Computed values

As measured, As4 K2 Zn5 (Cmcm) has a volume of 21.57 Å³/atom (173 K, diffraction). According to r2SCAN, As4 K2 Zn5 (Cmcm) has a V/N of 21.5 Å³ per atom.
At the r2SCAN, averaged at 300 K, over all directions level, ordered Mg<sub>0.125</sub>Zn<sub>0.875</sub>O (P3m1) shows an average hole effective mass of 2.05 m₀.
At the r2SCAN level, Pt7 Ru1 S8 Sn8 (P1) shows a V/N of 19.5 Å³ per atom.
According to r2SCAN+U, Sc11W12SbO48 (P2/m) has a bulk modulus B<sub>0</sub> of 213 GPa.
According to r2SCAN, a (210)-oriented Pd1 Sm1 Sn1 surface (Pnma) has a work function Φ of 3.52 eV.
At the HSE06 level, In3AsSe6 (P-1) shows a computed VBM–CBM gap of 1.43 eV.
According to RPBE, a (110)-oriented Al3 Co4 Ge1 surface (Im-3m) has a RPBE ΔE<sub>ads</sub>(*N) of -0.17 eV.
According to HSE06, Ca1 O6 Ru1 Sr1 Y1 (P2<sub>1</sub>) has a computed minimum vertical gap between the valence and conduction bands of 2.65 eV.
According to r2SCANh, Bi7 Ca12 Ge12 O48 Tl1 (R-3) has a net magnetization of 0.00 Bohr magnetons per atom.
According to r2SCAN, a (10-11)-oriented Hf4 N3 surface (R3m) (remark: on the first side of (10−11), next to Hf) has a dissociative chemisorption energy of H<sub>2</sub>O with fragments on neighbouring sites at the r²SCAN level of -4.09 eV.
According to PBEsol, La1 Si1 Zn3 (I4mm) has a modulus of elasticity in shear of 58 GPa and a Young modulus of 143 GPa.
At the HSE06 level, Ba1 O8 P2 Zn2 (P2<sub>1</sub>/c) shows a computed VBM–CBM gap of 6.12 eV.
According to r2SCAN, F1 Ti2 (R-3m) has a volumetric mass density of 4.73 g cm⁻³, an E<sub>coh</sub> per atom of 4.69 eV/atom and a DOS at the Fermi level of 0.761 per eV per atom.
According to r2SCAN, a (11-20)-oriented Al3 Hf4 surface (P6/mmm) has a surface energy γ of 2.08 J/m².
According to r2SCAN, NaSrSb (Pnma) has a computed VBM–CBM gap of 1.55 eV.
At the r2SCAN level, Ni1 Pt8 (I4/mmm) shows a formation energy per atom of -0.05 eV/atom.